DFT results

GFN1-xTB (tight binding) gives W2MoReS8 (P-6m2) (+3% shear strain between [1-100] and [11-20]) a theoretical band gap Eg of 0.00 eV.
MACE-MPA-0 (machine-learned potential) predicts that Sr2HfTiO6 (I4/m) has an average volume per atom of 13.1 Å³/atom.
r2SCAN predicts that PdNiSi (P3m1) (+1.5% strain along the [11̄00] axis, no transverse cell relaxation) (remark: doubtful: it relaxed to a cell whose proportions differ from the given one's by over 8%) has a D(E) averaged from about 0.2 eV below to about 0.2 eV above EF of 0.397 states/eV per atom, a ΔE vs. the undeformed cell of 2.305 meV atom⁻¹ and an applied uniaxial stress (σ > 0 for tension) of 3.889 GPa.
MACE-MPA-0 (machine-learned potential) predicts that Al₂GeSiO₇ (Cm) has a B0 of 161 GPa.
PBEsol predicts that WVSe₄ (P2₁/c) (NSP calculation) has a D(E) averaged from about 0.4 eV below to about 0.4 eV above EF of 0.726 states/eV per atom and an energy relative to the solution obtained from ferromagnetic initial spins of 50.71 meV per V atom.
HSE06 gives a sheet of TiBr2 an E_vac − E_CBM of 4.10 eV.
PET-OMat-S (machine-learned potential) predicts that SbAlNAs (P3m1) has a G_VRH of 14.53 GPa, a polycrystalline Young's modulus (Hill) of 40.55 GPa, an elastic stiffness c11 of 105.0 GPa, an elastic stiffness c12 of 73.40 GPa, an elastic stiffness c13 of 38.89 GPa and an elastic stiffness c33 of 85.92 GPa.
Experimentally, NiO (Fm-3m) has a volume of 9.11 Å³/atom (diffraction). r2SCAN predicts that NiO (nickel oxide) (Fm3̄m) (remark: not the ground state) has an average volume per atom of 9.2 Å³/atom.
AM05 predicts that NbZrCrN₃ (I4mm) (remark: not the ground state) has a net spin moment of 0.38 Bohr magnetons per atom.
WC predicts that Fe₄CuNi₂ (R3̄m) has a D(E) averaged from about 0.2 eV below to about 0.2 eV above EF of 1.054 states/eV per atom, a spin polarization ratio near the Fermi energy of -66.98 % and a max. atomic spin moment ms of 2.708 μ_B.
LDA predicts that h-boron nitride (+3% axial strain in the [112̄0] direction) has a ΔE vs. the undeformed cell of 20.29 meV atom⁻¹ and an applied uniaxial stress (σ > 0 for tension) of 25.01 GPa.
r2SCAN gives BaMn₃Fe₄O₁₂ (C2/m) a max. atomic spin moment ms of 3.980 μ_B.
PET-OMAD-S (machine-learned potential) predicts that TeSe₃ (P4/mmm) (-0.8% axial strain in the [001] direction) has a softest optical mode frequency at q = 0 (negative if unstable) of 66.18 cm⁻¹.
When NbP (β, I41md) is measured, the density is 6.54 g/cm³ (X-ray). PBEsol predicts that NbP (niobium phosphide) (Fm3̄m) has a crystallographic density Dx of 6.505 g cm⁻³, a mean nearest-neighbor separation of 2.510 Å, a lattice parameter a of 5.020 Å and an average nearest-neighbor distance at the 6-coordinate P site of 2.510 Å.
PBEsol gives Lu₂Ni₁₂P₇ (P6̄) an average volume per atom of 11.8 Å³/atom.
r²SCAN+rVV10 gives ordered LiTa₀.₅Nb₀.₅O₃ (P4/mmm) (remark: doubtful) a conduction-band effective mass of 0.43 m₀.
GFN1-xTB (tight binding) predicts that ordered W₀.₅Mo₀.₅S₁.₅Se₀.₅ (P3m1) ((0001) plane strained biaxially by -1.5%) (remark: doubtful: it relaxed to a cell whose proportions differ from the given one's by over 8%) has an average volume per atom of 17.3 Å³/atom.
PBE gives ordered Hf₀.₅Zr₀.₅NiSn (R3m) a lattice parameter a of 4.336 Å, a lattice constant c of 21.25 Å, a crystallographic density Dx of 8.993 g cm⁻³, a mean nearest-neighbor separation of 2.646 Å, a smallest first-neighbour distance of tin of 2.637 Å and a maximum first-shell bond length around tin of 2.675 Å.
PET-OMAD-S (machine-learned potential) predicts that Ta₃Mo₄ (C2/m) has a formation energy of -0.16 eV per atom.
Experimentally, Au (Fm-3m) has a bulk modulus of 171 GPa (fcc, 298 K, from elastic constants). PBE predicts that Au (Fm-3m) has a B0 of 140 GPa.
GLLB-SC predicts that ordered Ga₀.₅Al₀.₅N (P3m1) ((101̄0) plane strained biaxially by -2.4%) has a theoretical band gap Eg of 4.36 eV.
PBE predicts that Li₂BiAsF₁₂ (P1̄) (+0.5% axial strain in the [001] direction) has a ΔE vs. the undeformed cell of -0.102 meV atom⁻¹ and an applied uniaxial stress (σ > 0 for tension) of 0.115 GPa.
GFN1-xTB (tight binding) gives zinc-blende gallium arsenide (F4̄3m) (+4.5% [110]/[001] shear strain) a ΔE vs. the undeformed cell of 5.340 meV atom⁻¹ and a shear stress component of 1.630 GPa.
PBEsol predicts that YBa2Cu3O7 (Pmmm) (+3% uniaxial strain along [100], other dimensions held) (remark: doubtful) has a D(E) averaged from about 0.4 eV below to about 0.4 eV above EF of 0.420 states/eV per atom and a ΔE vs. the undeformed cell of 6.927 meV atom⁻¹.